## MoPtS4, sheet
PBEsol results
DOS within ~0.2 eV of EF: 0.730 states/eV per atom

## PtPd3Ni2Si3 (Amm2, #38)
PBEsol results
DOS within ~0.2 eV of EF: 0.214 states/eV per atom

## hcp Ni (P63/mmc, #194)
PBE results
DOS within ~0.2 eV of EF: 2.075 states/eV per atom
average electron speed at the Fermi level: 2.069 10⁵ m/s
spin polarisation near the Fermi level: -83.81 %
G_VRH: 74.68 GPa
E_VRH: 198.6 GPa
max. atomic spin moment ms: 0.653 Bohr magnetons
experiment: Ni (Fm-3m): shear modulus = 77 GPa (annealed), Young's modulus = 210 GPa (approximate), ordered moment = 0.62 μB (for Ni, neutron scattering)

## ferrite (Fe)
WC+SOC results
DOS within ~0.2 eV of EF: 0.970 states/eV per atom
average electron speed at the Fermi level: 3.849 10⁵ m/s
max. atomic spin moment ms: 2.205 Bohr magnetons
experiment: ordered moment = 2.175 μB (α, for Fe, 300 K, spin moment)

## fcc Ca (Fm-3m, #225)
PBEsol results
DOS within ~0.2 eV of EF: 1.290 states/eV per atom
average electron speed at the Fermi level: 3.647 10⁵ m/s
direction-averaged Drude plasma frequency: 4.075 eV
directionally averaged resistivity–mean free path product: 11.93 10⁻¹⁶ Ω m²

## HfSeTe, atomically thin sheet, on the lattice of MoSeTe
r²SCAN results
DOS within ~0.2 eV of EF: 0.338 states/eV per atom

## InAlTe3 (P63/mmc, #194)
LDA results
remark: doubtful
DOS within ~0.2 eV of EF: 0.176 states/eV per atom

## TiRuBi (P-62m), at 2 GPa
PBEsol results
DOS within ~0.2 eV of EF: 0.889 states/eV per atom

## Si4Ge3C (P-43m, #215), +3% uniaxial strain along [111]
PBEsol results
DOS within ~0.2 eV of EF: 0.078 states/eV per atom
energy difference ΔE with respect to the unstrained lattice: 8.991 meV atom⁻¹
uniaxial stress (tension positive): 5.290 GPa

## Mo3CrN4 (P-6m2, #187), +1.6% biaxial strain in the (0001) plane
optB88-vdW results
DOS within ~0.2 eV of EF: 0.540 states/eV per atom

## RuIrPtNi (Pmmm)
vdW-DF-cx results
DOS within ~0.2 eV of EF: 1.647 states/eV per atom
average electron speed at the Fermi level: 2.888 10⁵ m/s

## Cu2ZrP2 (P-3m1, #164)
PBEsol results
DOS within ~0.2 eV of EF: 0.144 states/eV per atom